## MgZn2Se3 (space group P3m1)
DFT-PBEsol results
elastic stiffness constant C13: 36.78 GPa
elastic stiffness constant C33: 103.8 GPa
elastic stiffness constant C44: 17.81 GPa
νH: 0.330
polycrystalline longitudinal sound velocity: 4.377 km s⁻¹
aggregate shear-wave velocity VS: 2.203 km s⁻¹

## ordered Ge2.5Si0.5N4 (space group I-4)
PET-OMAD-S (machine-learned potential) results
formation energy from the elements: -0.32 eV/atom

## ThCr2Si2-type YIr2Si2
DFT (LDA) results
cell volume per atom: 15.8 Å3/atom
experimental value: YIr2Si2 (P4/nmm): volume 16.12 Å³/atom (293 K, diffraction)

## ordered In0.75Ga0.25N (space group Pm), ε_biax = -1% in the (001) plane
DFT-PBE results
unit-cell edge length a: 5.605 Å
cell length b: 3.450 Å
unit cell dimension c: 6.117 Å
ρ: 6.599 g/cc
average nearest-neighbor distance ⟨dNN⟩: 2.069 Å
minimum distance from Ga to its nearest neighbors: 1.962 Å

## TaNbO5 (space group P21/m)
DFT-r2SCAN results
calculated electronic band gap: 2.68 eV

## CsCl-type NaF
GW (G₀W₀@PBEsol) results
calculated electronic band gap: 9.90 eV
experimental value: NaF (phase not stated): band gap 11.5 eV (approximate, exciton absorption not clearly separated, optical absorption)

## CoNiGeSi (space group P21), -0.8% biaxial strain in the (001) plane
SevenNet-l3i5 (machine-learned potential) results
energy relative to the unstrained structure: 0.679 meV per atom
half-trace of the in-plane stress tensor (compression negative): -1.143 GPa

## Sr2TiSnO6 (space group I4/m), ε_biax = +0.5% in the (001) plane
DFT-PBEsol results
out-of-plane strain normal to (001): -0.347 %

## tetrataenite (NiFe), relaxed from Cmmm
DFT-PBE results
formation energy from the elements: -0.06 eV/atom

## WMoO5 (space group C2/m), C2/m atomic arrangement with 71% mixed pairs
DFT-PBE results
remark: doubtful: it includes the strain energy of another functional's geometry
total-energy difference E − E(ordered Amm2): -0.172 meV per atom

## PbGeSSe (space group Pmc21)
MACE-MPA-0 (machine-learned potential) results
bulk modulus: 27 GPa

## Mn2Re2O7 (space group Fd-3m)
DFT-PBEsol results
formation energy from the elements: -1.32 eV/atom

## HfZrTi2S8 (space group Pm), ε_biax = -3.6% in the (001) plane
GW (G₀W₀@PBE) results
remark: doubtful: the step to a band edge, which was taken from another method's bands, may not hold here
calculated direct band gap: 0.794 eV

## SrCaAsCl (space group Pmmm)
DFT-PBEsol results
ρ: 3.588 g/cc
average nearest-neighbor distance ⟨dNN⟩: 2.888 Å
unit-cell edge length a: 4.354 Å
cell length b: 4.380 Å
unit cell dimension c: 5.777 Å
Cl-site bond length averaged over the 4 nearest neighbours: 2.988 Å

## In5Ga3Se5S3 (space group Pm), +3% biaxial strain in the (001) plane, other dimensions held
PBE+D3(BJ) results
calculated electronic band gap: 0.20 eV

## ordered Sn0.5Si0.5C (space group P63mc)
DFT-r2SCAN results
formation energy from the elements: 0.34 eV/atom

## Eu2CrC4 (space group Ibam)
PBE+U results
maximum site-projected spin moment: 6.670 μB

## ordered Ge0.7Si0.3 (space group R3m)
DFT-PBE results
unit-cell edge length a: 4.003 Å
unit cell dimension c: 48.98 Å
ρ: 4.344 g/cc
average nearest-neighbor distance ⟨dNN⟩: 2.431 Å
minimum distance from Ge to its nearest neighbors: 2.427 Å
longest Ge–X distance (X = first-shell neighbor): 2.492 Å

## NbWSSe3 (space group P3m1)
LAK results
density of states N(E) averaged over approximately EF ± 0.2 eV: 0.425 states/eV per atom

## GaAl2As3 (space group Imm2), -2.4% uniaxial strain along [100]
DFT-PBEsol results
longest Ga–X distance (X = first-shell neighbor): 2.464 Å
mean lateral strain ε_lat: 0.601 %

## Sn2Si4C3Ge3 (space group P3m1), +3.6% biaxial strain in the (0001) plane
r2SCAN+rVV10 results
density of states N(E) averaged over approximately EF ± 0.4 eV: 0.153 states/eV per atom

## Co5Ni2Cu (space group P3m1)
PET-OMat-S (machine-learned potential) results
cell volume per atom: 10.9 Å3/atom

## ZrS2, ultrathin sheet
PET-MAD-S 1.6 (machine-learned potential) results
frequency of the lowest Γ-point optical mode (negative values denote imaginary frequencies): 164.5 cm-1

## TaVS5 (space group I4mm), at 3 GPa
DFT-PBEsol results
cell volume per atom: 29.4 Å3/atom